{"formula": "monoclinic CaC2 (calcium carbide)", "sg": "C2/m", "xc": "DFT-r2SCAN", "average volume per atom [Å^3/atom]": 15.9, "experiment": "CaC2 (P-1): volume = 16.32 Å³/atom (diffraction)"}
{"formula": "Zr3Ni12Al", "sg": "P4/mmm", "xc": "DFT-r2SCAN", "average volume per atom [Å^3/atom]": 12.3}
{"formula": "monoclinic Sc4Co2In5", "sg": "P2/m", "xc": "DFT-r2SCAN", "average volume per atom [Å^3/atom]": 20.4}
{"formula": "cubic K3SbS4 (potassium thioantimonate)", "sg": "I-43m", "xc": "r2SCAN+rVV10", "average volume per atom [Å^3/atom]": 28.0, "experiment": "K3SbS4 (Cmc21): volume = 29.12 Å³/atom (diffraction)"}
{"formula": "orthorhombic TiPdGe", "sg": "Pnma", "xc": "DFT-r2SCAN", "average volume per atom [Å^3/atom]": 15.5, "experiment": "TiPdGe (P-62m): volume = 15.52 Å³/atom (293 K, diffraction)"}
{"formula": "Tl4SClF", "sg": "P21/m", "xc": "r2SCAN+rVV10", "average volume per atom [Å^3/atom]": 27.8}
{"formula": "orthorhombic Sc7As2Te2", "sg": "Imm2", "xc": "DFT-r2SCAN", "average volume per atom [Å^3/atom]": 22.1}
{"formula": "monoclinic C8H8Br2", "sg": "P2_1/c", "xc": "r2SCAN+rVV10", "average volume per atom [Å^3/atom]": 11.1, "experiment": "volume = 11.60 Å³/atom (133 K, diffraction)"}
{"formula": "monoclinic Y4Rh4Ga", "sg": "C2/m", "xc": "DFT-r2SCAN", "average volume per atom [Å^3/atom]": 20.6}
{"formula": "RbLi2IBr2", "sg": "P21/m", "xc": "r2SCAN+rVV10", "average volume per atom [Å^3/atom]": 31.2}
{"formula": "Na2CeTiCl8", "sg": "P2/m", "xc": "r2SCAN+U+rVV10", "average volume per atom [Å^3/atom]": 25.9}
{"formula": "rhombohedral PtP2S6", "sg": "R3", "xc": "r2SCAN+rVV10", "average volume per atom [Å^3/atom]": 20.7}
{"formula": "rhombohedral PbMn3(BO3)4", "sg": "R32", "xc": "r2SCAN+U", "average volume per atom [Å^3/atom]": 10.2}
{"formula": "rhombohedral CaPtH6", "sg": "R-3m", "xc": "DFT-r2SCAN", "average volume per atom [Å^3/atom]": 9.3}
{"formula": "orthorhombic PdUSe3", "sg": "Pnma", "xc": "DFT-r2SCAN", "average volume per atom [Å^3/atom]": 22.7, "experiment": "volume = 22.22 Å³/atom (diffraction)"}
{"formula": "cubic K4PbU3O12", "sg": "Im-3m", "xc": "DFT-r2SCAN", "average volume per atom [Å^3/atom]": 16.6}